formula; symmetry; case; theory; remark; result; expt.
chalcopyrite ZnGeAs₂; -; Ag_{Zn}, biaxial ε∥ = +3% on (001), 12.5% Ag; DFT-PBEsol; -; "lattice constant a 5.829 Å; lattice constant c 10.91 Å; mean distance from the doped site to its 4 nearest neighbours 2.520 Å; change in volume per atom 0.345 %"; -
Hf₂CN; Pm; -; DFT-r2SCAN; -; "lattice constant a 5.605 Å; lattice constant b 3.239 Å; lattice constant c 7.921 Å; β of the conventional cell 90.01 °"; -
Y₃Ru; Pnma; (010) surface, t_film = 9.1 Å; PW91; -; work function 1.88 eV; -
HfTiGa₄; I-4m2; -; DFT-PBE; -; density of states within about 0.4 eV of the Fermi level 0.389 states/eV per atom; -
TiSiO₄; Cmmm; (010) surface, t_film = 9.4 Å; DFT (LDA); -; "mean distance to the nearest neighbour 1.804 Å; distance between the film's outermost nuclei 8.555 Å; shortest distance between two atoms 1.698 Å"; -
VTaC₂; P4/mmm; -; DFT-PBE; -; volume 10.3 Å³/atom; -
InGaAs2; Amm2; -; DFT-PBE; -; "lattice constant a 4.215 Å; lattice constant b 16.88 Å; lattice constant c 11.94 Å"; -
MoSeS; P-3m1; ε_biaxial = +3.6%, strain plane (0001) in the ordered-cell basis; rev-vdW-DF2; -; "lattice constant a 3.327 Å; lattice constant c 12.54 Å"; -
sphalerite ZnSe; -; (110) surface, t_film = 10.1 Å; DFT-PBEsol; -; surface energy 0.42 J/m2; surface energy = 0.6 J/m² ((110) face, fracture energy, fracture experiments)
ReAg₂Cl₆; R-3; 2D sheet, 1 layer thick; HSE06@PBE; -; ionization energy 7.29 eV; -
MnS; Fm-3m; (110) surface, t_film = 8.5 Å; DFT-PBEsol; -; net magnetic moment 1.92 μB/atom; -
TiPBr; P3m1; neutral Ti vacancy, 27-atom cell; PBE+D3(BJ); -; "calculated widest gap near the Fermi level 0.281 eV; calculated gap between filled and empty levels 0.234 eV"; -
MnCoPdNi; Pmm2; -; AM05; -; calculated band gap 0.00 eV; -
CsGaS₂-mC16; -; -; DFT-r2SCAN; -; volume 31.5 Å³/atom; volume = 30.83 Å³/atom (diffraction)
wurtzite ZnO; P6₃mc; (10-10) surface, t_film = 5.6 Å; DFT-PBEsol; -; electron affinity 4.60 eV; electron affinity = 4.6 eV ((10-10) face)
FeCo₃; Pm-3m; (111) surface, t_film = 8.0 Å; DFT (LDA); doubtful: it includes the strain energy of another functional's geometry; surface energy 2.74 J/m2; -
Pb₆SeSTe₄; Cmmm; -; TPSS; doubtful: it includes the strain energy of another functional's geometry; formation energy -0.43 eV/atom; -
CdSbSe₃; -; Vac_{Se}⁰ in a sheet, 30 atoms per supercell; DFT (LDA); doubtful; electron affinity 4.95 eV; -
NbW₆; C2/m; (110) surface, t_film = 13.2 Å; DFT-PBEsol; -; work function 4.34 eV; -
orthorhombic Ag₃Sn; -; (100) surface, t_film = 9.8 Å; DFT-PBE; -; work function 4.44 eV; -
Ta₃Ge₄Si₂; C222; -; SevenNet-l3i5 (machine-learned potential); -; formation energy -0.30 eV/atom; -
InBP₂; R3m; (11-20) surface, t_film = 5.5 Å; DFT-PBE; doubtful: the gap is so narrow that the bands may be crossed or inverted; calculated band gap 0.08 eV; -
CdPbSTe; R3m; Bi_{Pb}, 1 of 7 replaced; DFT-r2SCAN; doubtful; substitution energy 0.89 eV; -
Mo₂SBr₂; Cmcm; Moᵢ⁰, supercell size: 30 atoms, reference: pure elements; r2SCAN+rVV10; -; formation energy 3.55 eV; -